DFT results

| compound | symmetry | case | functional | remark | calculated maximum bandgap in the neighbourhood of the Fermi energy [eV] | calculated energy gap between occupied and unoccupied states [eV] | measured |
|---|---|---|---|---|---|---|---|
| scandium indium nitride ScInN₂ | Pmma | point defect As_{N} (next to 5 In and 1 Sc), substitution level 1/16 | HSE06 | - | 1.126 | 1.126 | - |
| fergusonite lanthanum orthoniobate | - | point defect Sb_{Nb}, substitution level 1/4 | HSE06 | doubtful: the cell's symmetry or starting geometry may have kept it from a lower structure | 5.483 | 5.483 | undoped LaNbO4 (monoclinic fergusonite, C2/c): band gap 4.35 eV (powder, UV-vis diffuse reflectance) |
| rhombohedral perovskite lanthanum aluminum oxide | - | point defect P_{Al}, doped with 12.5% phosphorus | r2SCAN | - | 2.279 | 2.279 | undoped LaAlO3 (perovskite, R-3c): band gap 5.6 eV |
| caesium silver indium chloride (Cs₂AgInCl₆) | I4/mmm | point defect S_{Cl}, substitution level 1/18 | PBEsol | - | 0.493 | 0.000 | - |
| FeSi-type RuSi | P213 | Pd substituting for Si, 6.25% Pd | ωB97X | doubtful | 3.724 | 3.724 | undoped RuSi (P213): band gap 0.26 eV (electrical transport) |
| MgZn₅S₅Se | Pm | neutral point defect V_{S} (site 2 of 5), cell size N_atoms = 24 | HSE06 | - | 2.145 | 2.145 | - |
| Al2Te3 | Cc | Pb substituting for Al (site 2 of 2), 1 in 24 | HSE06 | - | 1.535 | 0.000 | undoped Al2Te3 (phase not stated): band gap 2.4 eV |
| gallium aluminum arsenide GaAl₅As₆ | C222 | point defect Zn_{Al} (site 1 of 3), substitution level 1/10 | r2SCAN | - | 1.671 | 0.000 | - |